We ran HSE06@PBE on BaCa2F6 (space group #164) (P3m1 ordering, 17% unlike pairs) and found that its calculated E_gap is 8.85 eV. We ran DFT (PBEsol) on W2ZrTiN4 (space group Pmm2) and found that its calculated E_gap is 0.00 eV. When β-trigermanium tetranitride (space group #176) (initialized in the P63 phase) is calculated with HSE06@PBE, the calculated E_gap is 3.42 eV. When SrSn3O4 (space group Cm) is calculated with rev-vdW-DF2, the calculated E_gap is 0.83 eV. When HgSiN2 (space group R-3m) (at 2.5 GPa) is calculated with PBE+rVV10L, the calculated E_gap is 0.00 eV. When In2Ga3AlSb6 (space group #8) (under +1.2% shear between [010] and [100]) is calculated with DFT-LDA, the calculated E_gap is 0.00 eV. When Cu3Al3N2F6 (space group #115) (at p = 8 GPa) is calculated with DFT (PBE) (remark: doubtful: the gap is so narrow that the bands may be crossed or inverted), the calculated E_gap is 0.10 eV. We ran DFT (PBEsol) on Mg2Co3Cu3C2 (space group #115) (at p = 2.5 GPa) and found that its calculated E_gap is 0.00 eV. When LuNiBi (space group #216) (keeping the LuNiSb lattice) is calculated with DFT-LDA (remark: doubtful: the gap is so narrow that the bands may be crossed or inverted), the calculated E_gap is 0.12 eV. When Bi2TeI (space group #166) (ε_biax = -3.6% in the (0001) plane) is calculated with LDA (VWN), the calculated E_gap is 0.00 eV. When WMoTe4 (space group #8) (at p = 3 GPa) is calculated with GW (G0W0@PBE), the calculated E_gap is 0.80 eV. We ran DFT-LDA on TiW2Al (space group #225) and found that its calculated E_gap is 0.00 eV. When ZnTe (space group P63mc) (at 6 GPa) is calculated with HSE06@PBE, the calculated E_gap is 2.64 eV. Experimentally, ZnTe (phase not stated) at ambient pressure has a band gap of 2.26 eV (300 K, direct; zincblende and wurtzite not distinguished). We ran HSE06 hybrid DFT on a nanosheet of VReS4 (uniaxial strain of +4.5% parallel to the shortest primitive vector, no Poisson relaxation) and found that its calculated E_gap is 1.21 eV. When cubic perovskite lead hafnium oxide (Pmmm prior to relaxation) is calculated with DFT (PBEsol), the calculated E_gap is 2.29 eV. When PbHfO3 (perovskite, Pbam) is measured, the band gap is 3.4 eV (optical measurement). When BaHgF4 (space group #166) is calculated with DFT (PBEsol), the calculated E_gap is 2.22 eV.